Computed values

[DFT (LDA)] VMoN2 (P-6m2), (11-20) surface, 5.7 Å film: vacuum work function = 4.3 eV
[Stillinger-Weber (force field)] hexagonal HgS (#186): V/N = 25 Å³/atom [experiment: HgS (F-43m): volume 25.05 Å³/atom (diffraction)]
[PET-OMAD-S (machine-learned potential)] rhombohedral HfZrCN (#160), substitutional Ti impurity at the Zr site, on 1 of 7 sublattice sites: substitution energy E_sub = 0.4 eV
[WC] orthorhombic TaMo2 (#63), (001) facet, 4.5 Å thick film (remark: doubtful): D(E) averaged from about 0.2 eV below to about 0.2 eV above E_F = 1.022 states/eV per atom
[DFT-PBEsol] PbSO3 (P21/m): formation energy per atom = -1.3 eV atom⁻¹ [experiment: PbSO3 (phase not stated): formation enthalpy -669.9 kJ/mol (298 K)]
[DFT-PBE] cubic CsKMnH6 (#216), substitutional Cr impurity at the Mn site, on 1 of 4 sublattice sites: net spin magnetic moment per cell = 11 μB, largest on-site spin moment = 2.334 μB
[DFT-PBE] tetragonal MnFeNi2 (#119), (100) facet, 3.6 Å thick film: D(E) averaged from about 0.2 eV below to about 0.2 eV above E_F = 1.067 states/eV per atom, degree of spin polarisation around E_F = -61.23 %, largest on-site spin moment = 3.908 μB
[DFT-PBE] SnSi5 (P3m1), (11-20) surface, 6.0 Å film, hydrogen-capped: surface formation energy with respect to the bulk and H2 molecules = 0.087 J m-2
[PW91] body-centered tetragonal In, (001) facet, 18.3 Å thick film (remark: doubtful): D(E) averaged from about 0.2 eV below to about 0.2 eV above E_F = 0.587 states/eV per atom
[r²SCAN+rVV10] hexagonal Cu2InGaO4 (#187), neutral Ga-on-Cu antisite defect (site 1 of 3), 48-atom supercell, referenced to the pure elements (remark: doubtful: it includes the strain energy of another functional's geometry): E_f = -0.1 eV
[PET-OMat-S (machine-learned potential)] Sn4SiCGe4 (Imm2): maximum zone-centre vibrational frequency of the computational cell = 497.8 1/cm
[DFT (LDA)] zinc-blende GaAs, neutral Ga vacancy, 32-atom host supercell (remark: doubtful): net spin magnetic moment per cell = 0.000 μB, largest on-site spin moment = 0.000 μB